DFT results

r²SCAN, harmonic run on Cu₂Al₂TeSe₃ [C2] finished: single-axis r.m.s. atomic displacement √⟨u²⟩ of Cu at T = 298 K (r2SCAN meta-GGA) = 0.1312 Å
Boltzmann equation in the hybrid HSE06+D3 run on GdBiTe₃ [R3m] (remark: without scattering by spins) finished: maximum-to-minimum directional phonon thermal conductivity ratio at 300 K from HSE06 = 1.71, smallest principal value of the lattice thermal conductivity tensor at 300 K (HSE06) = 1.85 W m-1 K-1, direction-averaged lattice thermal conductivity κ_lat at 300 K from the HSE06 phonon BTE = 2.73 W m-1 K-1
r²SCAN+rVV10 run on BaTh2S5 [P21/c] finished: density ρ = 6.34 g/cm3, energy above the lowest-energy combination of other phases = -54 meV per atom, atomization energy per atom = 6.21 eV/atom
PBE0 run on Na2Sc(CO3)(PO4) [P21/m] finished: atomic volume = 13.4 Å³ per atom
r²SCANh run on stannite Cu₂CdSiTe₄ finished: net spin moment = 0.00 Bohr magnetons per atom
vdW-DF3-opt2 run on Nb₃W₂Mo₄ [P3̄m1] finished: atomic volume = 16.2 Å³ per atom
HSE06 run on Sr₃Ga₃SbSi₂O₁₄ [P321] finished: net spin moment = 0.00 Bohr magnetons per atom
r²SCAN run on Sr₄Cu₃Mn₂O₄Se₄ [Ibam] finished: maximum local moment m_max = 3.66 Bohr magnetons, magnetisation μ_0M = 0.00 T, unsigned degree of spin polarisation at E_F = 0.00 %, min(E_non-FM) − E_FM = -4 meV per magnetic atom; vs expt.: Sr2MnO2Cu1.5Se2 (alloy, I4/mmm): ordered moment = 4.1 μB (for Mn, powder neutron diffraction)